DFT results

## Mg2TaN3 (#36)
TASK results
calculated band gap Eg: 4.01 eV

## LaAs2 (P21/c), (001) surface, 10.2 Å film
r2SCAN meta-GGA results
ionization energy: 3.65 eV

## MgMoF6 (R-3), neutral Mg-on-Mo antisite, 32-atom cell, from the pure elements
HSE06 hybrid DFT results
remark: doubtful: it includes the strain energy of another functional's geometry
E_form: 0.81 eV

## In2Al6P5As3 (#156), neutral Va_P (site 3 of 5), 48 atoms/cell
r2SCAN+rVV10 results
remark: doubtful
net spin magnetisation per cell: 0.903 Bohr magnetons

## BaLaNO (#29)
r2SCAN meta-GGA results
harmonic mean of the directional hole effective masses: 1.721 m_e

## Al2InSb3 (Cmc21)
GGA-PBEsol results
polycrystalline transverse sound velocity: 2.311 km/s
Debye temperature from elastic constants: 244.4 K

## Mg2Ag4SnGeSe8 (#5)
HSE06 hybrid DFT results
calculated band gap Eg: 1.45 eV

## Ti2NbSn (#131), Ge_Sn, on 1 of 8 sublattice sites
DFT-LDA results
near-Fermi-level density of states (DOS, window half-width ≈ 0.4 eV): 1.383 states/eV per atom

## Ta3NbW4 (Pmmm), Cr substituting for Nb, 1 in 4
HSE06 hybrid DFT results
near-Fermi-level density of states (DOS, window half-width ≈ 0.4 eV): 0.605 states/eV per atom

## V6AlSn (#200), neutral Va_Sn, 32 atoms/cell
optB88-vdW results
remark: doubtful: the average over energy may be far from the value at the Fermi level itself, and can even change the other way
near-Fermi-level density of states (DOS, window half-width ≈ 0.4 eV): 1.552 states/eV per atom

## In2Al2AsSb3 (P3m1), (11-20) surface, 11.0 Å film
EV93 results
calculated direct gap Eg,dir: 1.149 eV

## Fe2PtCoNi5 (Cm)
MACE-MPA-0 (machine-learned potential) results
mean atomic volume: 11.8 Å3/atom

## VMnFeAl (#216), Sn_Al, on 1 of 8 sublattice sites
GGA-PBEsol results
lattice constant a: 5.715 angstrom
average distance from the dopant site to its 8 nearest neighbors: 2.536 angstrom
relative change in mean atomic volume: 1.504 %

## Rh2Pt7 (#162), neutral Va_Rh, Rh-rich limit, 27-atom supercell
PET-OMat-S (machine-learned potential) results
E_form: 0.96 eV

## CuHfNS (R-3m), (11-20) surface, 5.4 Å film
HSE06 hybrid DFT results
conduction band minimum below the vacuum level: 4.05 eV

## AgCuO2 (P21/c), (001) surface, 12.0 Å film
PBEsol+D3 results
remark: doubtful: it includes the strain energy of another functional's geometry
γ_surf: 1.42 J/m²

## HfTi2SiO8 (#3), neutral Va_Ti (site 2 of 2), relative to the pure elements, supercell of 24 atoms
r2SCAN meta-GGA results
E_form: 15.51 eV

## MoMnIrSi (#216), (110) facet, slab thickness = 8.4 Å
SevenNet-l3i5 (machine-learned potential) results
γ_surf: 1.67 J/m²

## NaZn2GaO4 (#121)
MACE-MPA-0+D3(BJ) (machine-learned potential) results
Hill shear modulus: 31.12 GPa
E_Hill: 85.02 GPa
elastic stiffness constant C11: 140.4 GPa
elastic stiffness constant C12: 92.21 GPa
elastic stiffness constant C13: 96.48 GPa
elastic stiffness constant C33: 110.0 GPa

## Ca4PdIn (#15), (100) facet, slab thickness = 8.5 Å
vdW-DF2 results
WF: 1.52 eV

## La2WO6 (Pmn21), (010) surface, 8.8 Å film
BLYP results
ionization energy: 6.16 eV

## manganese selenate (#62), N_O (2-fold site), dopant: N, 6.25%
GGA-PBEsol results
remark: not the ground state
net spin magnetisation per cell: 19 Bohr magnetons
maximum spin magnetic moment on a single atom: 4.154 Bohr magnetons

## beta-CuCNS (#186)
N12-SX results
calculated largest Eg near the Fermi energy: 3.025 eV
calculated electronic gap between occupied and empty levels: 3.025 eV
measured: band gap = 3.6 eV

## Sr3RhIn3Sn2 (P-62m), (10-10) surface, 13.3 Å film
r2SCAN meta-GGA results
WF: 3.08 eV